Calculated properties

compound & symmetry & system & method & remark & volume per atom [A^3/atom] & observed \\
\hline
monoclinic Ni₂PtRuSi₄ & #6 & - & PBE & - & 13.4 & - \\
rhombohedral CGePb₂ & #160 & - & PET-MAD-S 1.6 (machine-learned potential) & - & 25.3 & - \\
Sn2Si3 & C2/m & - & PBEsol & - & 25.1 & - \\
InGa2P3 & Cm & - & PBEsol & - & 21.8 & - \\
1T-niobium ditelluride & #164 & - & optB86b-vdW & - & 26.4 & NbTe2 (C2/m): volume 26.20 Å³/atom (diffraction) \\
cubic Ag₂Se (silver(I) selenide) & #224 & - & WC & - & 29.4 & Ag2Se (P212121): volume 19.80 Å³/atom (diffraction) \\
orthorhombic AgCuHgI₄ & #16 & (100) biaxial strain, ε = +0.8% & SevenNet-l3i5 (machine-learned potential) & - & 38.1 & - \\
trigonal Co₂Mn & #164 & at 7.5 gigapascals & r2SCAN & - & 9.8 & - \\
monoclinic Hf₃O₈Si & #12 & - & MACE-MPA-0 (machine-learned potential) & - & 11.4 & - \\
Rb2SeCl3I3 & R3m & - & SevenNet-0 (machine-learned potential) & doubtful: it relaxed to a cell whose proportions differ from the given one's by over 8% & 37.5 & - \\
rhombohedral FeLi₂Ni₃O₈ & #166 & (0001) biaxial strain, ε = +2.25% & SevenNet-l3i5 (machine-learned potential) & - & 10.2 & - \\
YAlO3 & P3m1 & - & PBE+D3(BJ) & - & 12.0 & YAlO3 (P63/mmc): volume 12.34 Å³/atom (diffraction) \\
tetragonal Cd₄O₄SbY & #123 & at 2.5 gigapascals & PBEsol & - & 17.0 & - \\
BaSnGe3O9 & P-6c2 & at 4 GPa & rigid-ion Morse (force field) & - & 15.4 & BaSnGe3O9 (P-6c2) at ambient pressure: volume 15.04 Å³/atom (diffraction) \\
rock-salt YbS & Fm-3m & - & PBE+SOC & - & 21.4 & volume 22.87 Å³/atom (diffraction) \\
trigonal ordered Ge₀.₇₅Si₀.₂₅ & #156 & under uniaxial strain of -1.2% in the [11̄00] direction & PET-OMAD-S (machine-learned potential) & - & 21.8 & - \\